## Ba$_{2}$Sr$_{2}$CuPdO$_{4}$Se$_{2}$ (space group I$\bar{4}$m2, tetragonal)
MACE-MPA-0 (machine-learned potential) results
average volume per atom: 20 Å³/atom

## In$_{4}$Bi (space group P$\bar{3}$m1, trigonal)
HSE06 results
average volume per atom: 28 Å³/atom

## BaAuAgSnGe (space group C2)
PET-OMat-S (machine-learned potential) results
average volume per atom: 26 Å³/atom

## TiNbGa2As2 (space group P4mm)
HISS results
average volume per atom: 17 Å³/atom

## ordered MoSi$_{0.5}$Ge$_{1.5}$ (space group Amm2, orthorhombic)
SCAN results
average volume per atom: 15 Å³/atom

## Mg$_{2}$Nb$_{2}$Se$_{7}$ (space group C2/m, monoclinic)
PBEsol results
average volume per atom: 28 Å³/atom

## BaAg$_{2}$Pb$_{2}$ (space group I4/mmm, tetragonal)
r2SCAN results
average volume per atom: 29 Å³/atom

## ZrPt$_{5}$ (space group Cmmm, orthorhombic)
SevenNet-0 (machine-learned potential) results
average volume per atom: 16 Å³/atom

## IrIn$_{2}$ (space group Fm$\bar{3}$m, cubic)
HSE06 results
average volume per atom: 21 Å³/atom

## Ca2Pd2Ru2SiGe3 (space group C2)
r2SCAN results
average volume per atom: 18 Å³/atom

## Nb$_{5}$In (space group P4/mmm, tetragonal), +2.4% biaxial strain in the (001) plane
PET-OMat-S (machine-learned potential) results
average volume per atom: 19 Å³/atom

## ordered Sn$_{0.25}$Ge$_{0.375}$Si$_{0.375}$ (space group Amm2, orthorhombic)
HISS results
average volume per atom: 24 Å³/atom

## BaMgB2O5 (space group C2), +1% biaxial strain in the (100) plane
r2SCAN results
average volume per atom: 13 Å³/atom

## PbGe$_{4}$SSe$_{4}$ (space group R3m, rhombohedral)
r2SCAN results
average volume per atom: 24 Å³/atom

## RbCeS$_{2}$ (space group R$\bar{3}$m, rhombohedral), +2.4% uniaxial strain along [1-100]
BEEF-vdW results
average volume per atom: 31 Å³/atom
experimental value: unstrained RbCeS2 (R-3m): volume 29.77 Å³/atom (293 K, diffraction)

## HfTi$_{3}$C$_{2}$N$_{2}$ (space group I4/mmm, tetragonal)
r2SCAN results
average volume per atom: 10 Å³/atom

## MgZn$_{3}$SeTe$_{2}$S (space group Pm, monoclinic)
PET-OMat-S (machine-learned potential) results
average volume per atom: 27 Å³/atom

## PbAlBHfSe$_{6}$ (space group R3, rhombohedral)
LDA results
average volume per atom: 24 Å³/atom

## HgN2 (space group C2/m)
PBEsol results
average volume per atom: 24 Å³/atom

## CsMg4PAs2 (space group P4/mmm)
HISS results
average volume per atom: 26 Å³/atom

## Pb$_{4}$SnS$_{4}$Se (space group R$\bar{3}$m, rhombohedral)
PBE0 results
average volume per atom: 27 Å³/atom

## ordered ZnS$_{0.4}$Se$_{0.6}$ (space group Imm2, orthorhombic)
PBEsol results
average volume per atom: 21 Å³/atom

## zirconium trisulfide (space group P2$_{1}$/m, monoclinic)
GFN1-xTB (tight binding) results
remark: doubtful: it relaxed to a cell whose proportions differ from the given one's by over 8%
average volume per atom: 19 Å³/atom

## ordered Zr$_{0.25}$Hf$_{0.75}$C (space group Pmmm, orthorhombic)
AM05 results
average volume per atom: 12 Å³/atom